PBEsol predicts that Al3As2Sb (P3m1) has a calculated bandgap energy of 0.67 eV.

HSE12s predicts that CaYPt4In2 (P-6m2) has a calculated bandgap energy of 0.00 eV.

HSE12 predicts that NiSc2S4 (C2/m) (remark: not the ground state) has a calculated bandgap energy of 2.75 eV.

HSE06 gives Sc3PtGa5 (P-62m) a calculated bandgap energy of 0.00 eV.

r²SCAN gives Li2ZrGeN2O2 (Pmm2) a calculated bandgap energy of 1.27 eV.

EV93 predicts that CaMgSe2 (R-3m) has a calculated bandgap energy of 2.80 eV.

HSE06 predicts that tetragonal CuIn2SbSe2 (I-4m2) (on the lattice of CuIn2AsSe2) has a calculated bandgap energy of 0.43 eV.

LDA gives monoclinic Br4Cl2GeRb2 (C2/m) a calculated bandgap energy of 0.73 eV.

HISS predicts that chalcopyrite CdGeP2 (I-42d) has a calculated bandgap energy of 2.25 eV. Measurements on CdGeP2 (I-42d) find a band gap of 1.72 eV (chalcopyrite, 300 K, direct, undoped).

MGGAC predicts that rhombohedral BaO2Zn (R-3m) (at 3 GPa) has a calculated bandgap energy of 2.94 eV.

PBEsol gives tetragonal AlNbO4 (I-4m2) (+2% biaxial strain in the (001) plane, other dimensions held) a calculated bandgap energy of 1.83 eV.

CAM-B3LYP predicts that CaF2 (Fm-3m) (-0.75% uniaxial strain along [110]) has a calculated bandgap energy of 12.62 eV. Measurements on unstrained CaF2 (Fm-3m) find a band gap of 12.1 eV.

r²SCAN predicts that rhombohedral CoO2Pt (R-3m) (+3% biaxial strain in the (10-10) plane) has a calculated bandgap energy of 0.00 eV. Experimentally, unstrained CoO2Pt (delafossite 3R, R-3m) has a band gap of 0 eV (metallic, no gap).

HSE06 predicts that monoclinic Nb2O6Pb (C2/m) (-1.5% biaxial strain in the (001) plane) has a calculated bandgap energy of 3.92 eV.

HSE06 gives rocksaline MgMoN2 (+3% biaxial strain in the (10-10) plane) a calculated bandgap energy of 1.30 eV.

HSE06 predicts that TiGaSi (Cmcm) (at 12 GPa) has a calculated bandgap energy of 0.00 eV.

HISS gives Ge3As4 (Fd-3m) a calculated bandgap energy of 0.00 eV.

HSE12 gives monoclinic LuNbO4 (C2/m) a calculated bandgap energy of 5.38 eV.

HSE06 predicts that monoclinic PtRuSi4Ti4 (C2/m) has a calculated bandgap energy of 0.00 eV.

PBEsol predicts that tetragonal Ge2HfNb2Ta (I4mm) has a calculated bandgap energy of 0.00 eV.

HSE06 predicts that monoclinic BIn2Ir2 (C2/m) has a calculated bandgap energy of 0.00 eV.

HSE06 predicts that rhombohedral Mg3Pb4S7 (R-3m) has a calculated bandgap energy of 0.44 eV.

DD-r2SCANH predicts that monoclinic Cu2InO4Sc (P2/m) (on the lattice of Cu2InAlO4) has a calculated bandgap energy of 3.39 eV.

HSE06 gives trigonal BaMg2O8P2 (P-3) a calculated bandgap energy of 6.68 eV.